Computed values

Task: estimate the DFT-PBEsol result for ordered AlAs0.5Sb0.5 [R3m] (ε_biax = +0.8% in the (10-10) plane).
Answer: energy difference ΔE with respect to the unstrained lattice 1.198 meV atom⁻¹ and mean in-plane stress σ∥ (positive = tensile) 0.949 GPa

Task: estimate the WC result for In6GaP5As2 [I4mm] (ε_biax = +0.8% in the (001) plane).
Answer: calculated band gap Eg 0.00 eV

Q: What does DFT (LDA) give for PtSi [Pnma] (at 12 GPa)?
A: The electronic DOS in a window of about ±0.2 eV centered on the Fermi energy is 0.221 states/eV per atom.

Task: estimate the DFT (LDA) result for ZrSi3 [I4/mmm] (at the lattice parameters of ZrGa3).
Answer: electronic DOS in a window of about ±0.2 eV centered on the Fermi energy 0.537 states/eV per atom and average vF 5.258 10⁵ m/s

Task: estimate the vdW-DF-cx result for Mg3Cd3Zn2S8 [C2/m].
Answer: formation energy per atom -1.13 eV per atom

Q: What does DFT-r2SCAN give for MoAsF [R3m] (uniaxial strain ∥ [1-100]: +1.5%)?
A: The calculated smallest valence-to-conduction band gap at the same k-point is 1.544 eV.

Task: estimate the DFT-PBEsol result for Hg4S2TeSe [P-4m2].
Answer: formation energy per atom -0.15 eV per atom

Task: estimate the DFT-PBEsol result for HfZr2TiO8 [C222] (uniaxial strain ∥ [100]: -3%).
Answer: energy difference ΔE with respect to the unstrained lattice 4.749 meV atom⁻¹ and uniaxial stress σ (positive in tension) -3.656 GPa

When InTe (tetragonal TlSe-type, I4/mcm) is measured, the band gap is 0.4 eV (77 K, scanning tunnelling spectroscopy).
Q: What does HSE06@PBE give for InTe [C2/m] (remark: doubtful: the step to a band edge, which was taken from another method's bands, may not hold here)?
A: The calculated band gap Eg is 0.47 eV.

Q: What does DFT-PBEsol give for CuO [P42/mmc] (applied [110]–[001] shear of +1.5%)?
A: The electronic DOS in a window of about ±0.2 eV centered on the Fermi energy is 0.547 states/eV per atom, the average vF is 3.028 10⁵ m/s, the energy difference ΔE with respect to the unstrained lattice is 0.019 meV atom⁻¹ and the shear stress σs is 0.030 GPa.

Task: estimate the DFT-PBE result for Ba3ZrTi2O9 [Cmmm] (+1.5% uniaxial strain along [100]).
Answer: calculated band gap Eg 1.98 eV

Q: What does DFT-PBEsol give for CdHgAsI [R3m] (remark: doubtful: it includes the strain energy of another functional's geometry)?
A: The formation energy per atom is -0.21 eV per atom.